crystal & symmetry & system & method & remark & result & observed \\
\hline
Hf2Nb3N4 & P-3m1 & - & DFT (r2SCAN) & - & volume 12 Å³/atom & - \\
La$_{2}$Mo$_{2}$Al$_{2}$C & C2/m & - & MACE-MPA-0 (machine-learned potential) & without LO-TO splitting & highest zone-center phonon 574 cm-1 & - \\
ordered In$_{0.5}$Ga$_{0.25}$Al$_{0.25}$N & Imm2 & biaxial ε$_{∥}$ = +2%, (001) plane & hybrid DFT (HSE06) & - & lattice constant a 3.475 Å; lattice constant b 9.425 Å; lattice constant c 6.563 Å; density 5.909 g/cm³; mean distance to the nearest neighbour 1.975 Å; shortest distance from Al to its first shell of neighbours 1.939 Å & - \\
Bi3Se2S2 & C2/m & - & PET-OMat-S (machine-learned potential) & - & lowest optical phonon at the zone centre (negative if imaginary) 37.19 cm⁻¹ & - \\
CdBi$_{2}$O$_{4}$ & C2/m & - & DFT (r2SCAN) & - & volume 16 Å³/atom & CdBi2O4 (I41/amd): volume = 17.49 Å³/atom (293 K, diffraction) \\
Ag$_{7}$Pb & Fm$\bar{3}$m & - & GFN1-xTB (tight binding) & - & longitudinal speed of sound in a polycrystal 3.658 km/s; transverse speed of sound in a polycrystal 1.470 km/s; elastic Debye temperature 184.5 K & - \\
Sc$_{5}$Sb$_{4}$S & Immm & - & MACE-MPA-0 (machine-learned potential) & - & formation energy -1.1 eV/atom & - \\
Rb$_{2}$Ag$_{2}$TiSe$_{4}$ & C222 & - & PET-MAD-S 1.6 (machine-learned potential) & - & volume 29 Å³/atom & - \\
Ge$_{4}$Si$_{5}$C$_{3}$ & Pm & pressurized to 12 GPa & GAM & - & volume 15 Å³/atom & - \\
Ba$_{3}$Ag$_{2}$Bi$_{4}$ & C2/m & - & DFT (PBEsol) & - & volume 34 Å³/atom & - \\
Mn6NiBi2 & P-62m & - & BEEF-vdW & not the ground state & magnetic moment 2.5 μB/atom & - \\
ordered Cd$_{0.25}$Hg$_{0.75}$S$_{0.5}$Te$_{0.5}$ & R3m & uniaxial strain ε = -2% along [1$\bar{1}$00] & Stillinger-Weber (force field) & - & volume 29 Å³/atom & - \\
cubic magnesium silicide & - & uniaxial strain ε = +1.6% along [111] & optB88-vdW & - & lowest optical phonon at the zone centre (negative if imaginary) 250.6 cm⁻¹ & - \\
A15 Nb3Si & Pm-3n & -1.5% biaxial strain in the (001) plane & DFT (r2SCAN) & - & density 7.819 g/cm³; mean distance to the nearest neighbour 2.575 Å; shortest distance from Nb to its first shell of neighbours 2.448 Å; longest distance from Nb to its first shell of neighbours 3.162 Å; strain normal to the (001) plane 1.546 % & unstrained Nb3Si (hexagonal): density = 7.8 g/cm³ \\
MnNiCl$_{6}$ & P$\bar{3}$1m & - & PBEsol+SOC & - & magnetic moment 0.6 μB/atom & - \\
Sr3Mg2P4 & C2/m & -1% biaxial strain in the (100) plane & DFT (r2SCAN) & - & lattice constant a 16.06 Å; lattice constant b 4.293 Å; lattice constant c 6.779 Å; density 3.327 g/cm³; mean distance to the nearest neighbour 2.654 Å; shortest distance from Sr to its first shell of neighbours 3.058 Å & - \\
carbon diselenide & Cmce & pressurized to 1.5 GPa & DD-r2SCANH & - & computed smallest direct gap 2.896 eV & - \\
KLiCrO4 & I-4 & +1% biaxial strain in the (001) plane & hybrid DFT (HSE06) & - & computed band gap 4.6 eV & - \\
YFeCo & Imma & - & DFT (r2SCAN) & - & density of states within about 0.2 eV of the Fermi level 0.503 states/eV per atom; spin polarisation near the Fermi level -38.10 %; largest spin moment on one atom 2.640 μB & - \\
Mg2ScSbO6 & R3 & - & hybrid DFT (HSE06) & - & computed band gap 5.7 eV & - \\
C$_{18}$H$_{10}$S$_{4}$ & P$\bar{1}$ & - & B3PW91 & - & computed band gap 1.9 eV & - \\
Sr$_{3}$Cu$_{2}$Fe$_{2}$O$_{5}$S$_{2}$ & I4/mmm & biaxial ε$_{∥}$ = -2%, (001) plane & DFT (PBEsol) & - & magnetic moment 0.5 μB/atom & - \\
Ti6Co5Pd & Immm & - & DFT (r2SCAN) & - & density 6.904 g/cm³; mean distance to the nearest neighbour 2.576 Å; lattice constant a 4.269 Å; lattice constant b 6.066 Å; lattice constant c 12.79 Å; mean distance from the Pd site to its 8 nearest neighbours 2.671 Å & - \\
Co$_{3}$RuPtNi$_{3}$ & Fmmm & - & DFT (PBEsol) & - & formation energy 0.1 eV/atom & - \\